Calculated properties

According to DFT-LDA, hexagonal CuAg3 (P-6m2, No. 187) has a bulk modulus of 149 GPa.
At the GGA-PBEsol level, monoclinic BaPdO3 (C2/m, No. 12) shows a bulk modulus of 83 GPa.
At the PET-MAD-S 1.6 (machine-learned potential) level, rhombohedral Sc2GaP (R-3m, No. 166) shows a bulk modulus of 68 GPa.
According to SevenNet-l3i5 (machine-learned potential), RbK2TlBr4 (P2/m) has a bulk modulus of 14 GPa.
According to PET-OMAD-S (machine-learned potential), cubic SrMgAgBi (F-43m, No. 216) has a bulk modulus of 40 GPa.
According to MACE-MPA-0 (machine-learned potential), orthorhombic Sr2Cu2Al (Immm, No. 71) has a bulk modulus of 31 GPa.
At the PET-MAD-S 1.6 (machine-learned potential) level, monoclinic Ba2CaSr3F6 (C2/m, No. 12) shows a bulk modulus of 40 GPa.
According to GGA-PBEsol, tetragonal Nb4WCr (P4/mmm, No. 123) has a bulk modulus of 211 GPa.
According to PET-OMat-S (machine-learned potential), tetragonal HfNbSn (I4mm, No. 107) has a bulk modulus of 128 GPa.
Experiment gives ScVO4 (zircon, I41/amd) a bulk modulus of 178 GPa (300 K, high-pressure powder XRD). At the SevenNet-0+D3(BJ) (machine-learned potential) level, orthorhombic scandium orthovanadate (Cmcm, No. 63) shows a bulk modulus of 82 GPa.
At the HSE03 level, monoclinic SrH2PbO2Br2 (Cm, No. 8) shows a bulk modulus of 26 GPa.
At the GGA-PBEsol level, Ca2InNi2 (Immm) shows a bulk modulus of 64 GPa.
According to EAM (force field), Ta3Cu (Pm-3n) has a bulk modulus of 126 GPa.
According to MACE-MPA-0 (machine-learned potential), L12 Co3Pt has a bulk modulus of 216 GPa.
According to GGA-PBEsol, orthorhombic W2Re (Cmmm, No. 65) has a bulk modulus of 345 GPa.
According to PET-OMat-S (machine-learned potential), tetragonal CuAgMnSnSe4 (I-4, No. 82) has a bulk modulus of 50 GPa.